zircon-type YVO4 by HSEsol => formation energy from the elements -3.22 eV/atom
Hg3AsS4Br (space group P6_3mc, no. 186) by rev-vdW-DF2 => unit-cell parameter a 7.531 Å, c lattice constant 9.287 Å; vs observed: a = 7.43, c = 9.364 Å (hexagonal)
VOCl (space group Pmmn) by LAK => unit-cell parameter a 3.360 Å, b lattice parameter 3.770 Å, c lattice constant 8.004 Å; vs observed: a = 3.295 Å (powder X-ray Rietveld refinement, on the paper's own axes)
CaZn2N2 (space group P-3m1, no. 164) by B3LYP => unit-cell parameter a 3.481 Å, c lattice constant 6.070 Å; vs observed: a = 3.464, c = 6.01 Å (powder X-ray diffraction)
6H-perovskite Ba3MgSb2O9 by DFT (PBE) => unit-cell parameter a 5.913 Å, c lattice constant 14.639 Å; vs observed: a = 5.844, c = 14.409 Å (diffraction)
ilmenite-type CoTiO3 by optB88-vdW => unit-cell parameter a 5.053 Å, c lattice constant 13.916 Å; vs observed: a = 5.066, c = 13.918 Å (ilmenite type, 298 K, X-ray diffraction)
C16 Zr2Ni (space group I4/mcm) by MS2 => elastic modulus C33 172 GPa, elastic modulus C44 30.4 GPa, elastic modulus C66 8.4 GPa; vs observed: C33 = 147 GPa (CuAl2 (C16) type), C44 = 24 GPa (CuAl2 (C16) type), C66 = 9.66 GPa (single crystal, 293 K)
Bi4Ge3O12 (space group I-43d, no. 220) by DFT (PBEsol) => calculated bandgap energy 3.57 eV; vs observed: band gap = 4.1 eV (eulytite, 298 K, approximate value)
Heusler Ni2MnSn (space group Fm-3m) by revPBE+D3 (remark: D3 may have made this false) => unit-cell parameter a 5.973 Å; vs observed: a = 6.048 Å (L2_1 (Heusler))
Li2B4O7 (space group I4_1cd, no. 110) by revPBE => B0 41 GPa
Ba3V4O13 (space group C2/c) by HSE06 hybrid DFT => high-frequency dielectric constant 3.12
MnV2O4 (space group Fd-3m, no. 227) by r2SCANh => spin moment at the Mn site 3.99 μB, spin moment at the V site 1.55 μB; vs observed: ordered moment = 4.2 μB (for Mn, roughly, at 5 K, by neutron diffraction, on a powder), ordered moment = 1.3 μB (for V, roughly, at 5 K, by neutron diffraction, on a powder)
monoclinic CuF2 (space group P21/c) by MACE-MPA-0 (a learned potential that was trained on PBE), at its own relaxed structure and not DFT's => formation energy from the elements -1.48 eV/atom; vs observed: formation enthalpy = -539 kJ/mol (298 K)
Tm2ZnS4 (space group Pnma), on the r2SCAN structure by PBE0 (remark: 4f levels left out) => calculated bandgap energy 4.07 eV; vs observed: band gap = 3.6 eV (olivine type)
beta-pyrochlore RbOs2O6 by r2SCAN+rVV10 => longitudinal velocity of sound 5.88 km s⁻¹, shear-wave speed 3.42 km s⁻¹, Debye temperature (ΘD) 465 K; vs observed: Debye temperature = 230 K (beta-pyrochlore, powder, 1 K, calorimetric, specific heat)
Ba9SrTi10O30 (space group P4, no. 75) by r2SCAN0 => formation energy from the elements -3.46 eV/atom
CoNb2O6 (space group Pbcn) by revPBE+D3 (remark: D3 may have made this false) => high-frequency dielectric constant 7.49
B2 ScCu (space group Pm-3m, no. 221) by PBE+D3 => formation energy from the elements -0.27 eV/atom
hcp Zn (space group P6_3/mmc, no. 194) by revTPSS => unit-cell parameter a 2.638 Å, c lattice constant 4.584 Å; vs observed: a = 2.665, c = 4.947 Å (293 K)
InTe (space group Fm-3m, no. 225) by optB86b-vdW => νTO(Γ) 86.7 1/cm
CdI2-type HfTe2 by RPBE (remark: it relaxed far from the starting structure) => atomic volume 42.9 A^3/atom
alpha-MnS by PBE+U => atomic volume 18.4 A^3/atom; vs observed: volume = 17.82 Å³/atom (diffraction)
half-Heusler TiNiSn (space group F-43m, no. 216) by PBE+D3 => aggregate shear modulus 73.9 GPa, aggregate Young's modulus 188 GPa, orientation-averaged Poisson's ratio 0.270, elastic modulus C11 242 GPa, elastic modulus C12 83.4 GPa, elastic modulus C13 83.4 GPa; vs observed: shear modulus = 67.5 GPa (half-Heusler, isotropic polycrystal, printed as c44, RUS), Young's modulus = 171.6 GPa (half-Heusler, polycrystal, RUS), Poisson's ratio = 0.271 (half-Heusler, polycrystal, RUS)
cubic TiH2 by BLYP => unit-cell parameter a 4.473 Å; vs observed: a = 4.465 Å (diffraction)